First-principles data

| Formula | Symmetry | System | Method | Remark | Highest optical phonon frequency at Γ [cm-1] | experimental value |
|---|---|---|---|---|---|---|
| intermetallic NaBi | P4/mmm, #123 | pressurized to 1.5 GPa | r2SCAN meta-GGA | without LO-TO splitting | 180 | - |
| InGaN2 | P3m1 | - | DFT (PBE) | without LO-TO splitting | 653 | - |
| L12 ScAl₃ | - | +0.75% (001) biaxial strain | PET-OMat-S (machine-learned potential) | without LO-TO splitting | 326 | - |
| ZrTi₂N₃ (zirconium titanium nitride) | P3̄m1, #164 | pressurized to 2.5 GPa | PET-OMat-S (machine-learned potential) | without LO-TO splitting | 562 | - |
| K2NiO2 | I4/mmm | -2% biaxial strain in the (001) plane | DFT (PBEsol) | without LO-TO splitting | 827 | - |
| IrO2 | - | sheet, +0.5% biaxial strain in its plane | r2SCAN meta-GGA | without LO-TO splitting | 555 | - |
| InGaAlAs₃ (indium gallium aluminum arsenide) | P3m1, #156 | -0.75% [112̄0] uniaxial strain | SevenNet-0 (machine-learned potential) | without LO-TO splitting | 289 | - |
| intermetallic ScAu₂ | I4/mmm, #139 | - | PET-OMat-S (machine-learned potential) | without LO-TO splitting | 207 | - |
| CuCd₂GaS₄ (copper cadmium gallium sulfide) | I4̄2m, #121 | -3.6% (100) biaxial strain | DFT (PBE) | without LO-TO splitting | 321 | - |
| GeSi5 | P31m | - | DFT (PBE) | without LO-TO splitting | 488 | - |
| Pb₃Si (lead silicide) | P4̄m2, #115 | - | DFT (PBEsol) | without LO-TO splitting | 265 | - |
| HfO₂ (hafnium oxide) | P4₂/nmc, #137 | -1% [001] uniaxial strain | DFT (PBEsol) | without LO-TO splitting | 672 | unstrained HfO2 (P21/c): highest zone-centre phonon 773 cm⁻¹ (Raman scattering) |
| Bi₂YAlO₆ (bismuth yttrium aluminum oxide) | P4/mmm, #123 | - | CHGNet 0.3.0 (machine-learned potential) | without LO-TO splitting | 807 | - |
| CoNiB₂ (cobalt nickel boride) | P4/mmm, #123 | - | DFT (PBE) | without LO-TO splitting | 438 | - |
| ordered Cs₀.₅K₀.₅F | P4/mmm, #123 | - | PET-MAD-S 1.6 (machine-learned potential) | without LO-TO splitting | 214 | - |
| Heusler MnCo₂Ge | - | - | AM05 | without LO-TO splitting | 277 | - |
| PdTe₂ (palladium telluride) | P3̄m1, #164 | +2% [11̄00] uniaxial strain | DFT (PBEsol) | without LO-TO splitting | 183 | - |
| Y₂MnCoO₆ (yttrium manganese cobalt oxide) | P6̄m2, #187 | - | MACE-MPA-0 (machine-learned potential) | not the ground state; without LO-TO splitting | 732 | Y2MnCoO6 (P21/c): highest zone-centre phonon 634 cm⁻¹ (polycrystal, 10 K, Raman) |
| tiemannite (HgSe) | - | +1.2% (001) biaxial strain | r2SCAN meta-GGA | without LO-TO splitting | 116 | unstrained HgSe (F-43m): highest zone-centre phonon 133 cm⁻¹ (90 K, Raman scattering) |
| InF₃ (indium fluoride) | Pm3̄m, #221 | at the lattice parameters of ScF₃ | PET-MAD-S 1.6 (machine-learned potential) | without LO-TO splitting | 669 | - |
| alpha-cristobalite GeO₂ | P4₁2₁2, #92 | +2.4% (001) biaxial strain | PET-OMat-S (machine-learned potential) | without LO-TO splitting | 893 | unstrained GeO2 (rutile-type, P42/mnm): highest zone-centre phonon 873 cm⁻¹ (300 K, micro-Raman spectroscopy) |
| intermetallic AgCu₂Ti₂ | R3m, #160 | - | PET-OMat-S (machine-learned potential) | without LO-TO splitting | 241 | - |
| La2SSe2 | P-6m2 | +2.4% biaxial strain in the (10-10) plane, other dimensions held | PET-MAD-S 1.6+D3(BJ) (machine-learned potential) | without LO-TO splitting | 298 | - |
| YAlO₃ (yttrium aluminum oxide) | Imma, #74 | - | SevenNet-0 (machine-learned potential) | without LO-TO splitting | 735 | - |
| SrCd2As2 | P-3m1 | - | DFT (PBEsol) | without LO-TO splitting | 170 | - |
| LaYO3 | P3m1 | +2% uniaxial strain along [11-20] | DFT (PBEsol) | without LO-TO splitting | 493 | - |
| intermetallic Li₂Mg₄PtNi | R3̄m, #166 | - | PET-OMat-S (machine-learned potential) | without LO-TO splitting | 368 | - |
| AlN (aluminum nitride) | - | -1% [0001] uniaxial strain | PBE+D2 | without LO-TO splitting | 731 | AlN (F-43m): highest zone-centre phonon 646 cm⁻¹ (film, infrared spectroscopic ellipsometry) |
| BSb | F4̄3m, #216 | - | DFT-LDA | without LO-TO splitting | 603 | - |
| GaN (gallium nitride) | - | - | DFT-LDA | without LO-TO splitting | 699 | highest zone-centre phonon 692 cm⁻¹ (300 K, inelastic x-ray scattering) |
| InAlO3 | R-3c | - | MACE-MPA-0+D3(BJ) (machine-learned potential) | without LO-TO splitting | 695 | - |
| Li₂ZrF₆ (lithium zirconium fluoride) | P3̄1m, #162 | -1% (0001) biaxial strain | DFT (PBEsol) | without LO-TO splitting | 574 | - |